Computed values

We ran LDA on triclinic C$_{14}$H$_{12}$F$_{12}$I$_{2}$N$_{2}$ in P$\bar{1}$ (P = 6 GPa) and found that its volume is 8.8 Å3/atom. As measured, C14H12F12I2N2 (P-1) at ambient pressure has a volume of 12.08 Å³/atom (90 K, diffraction).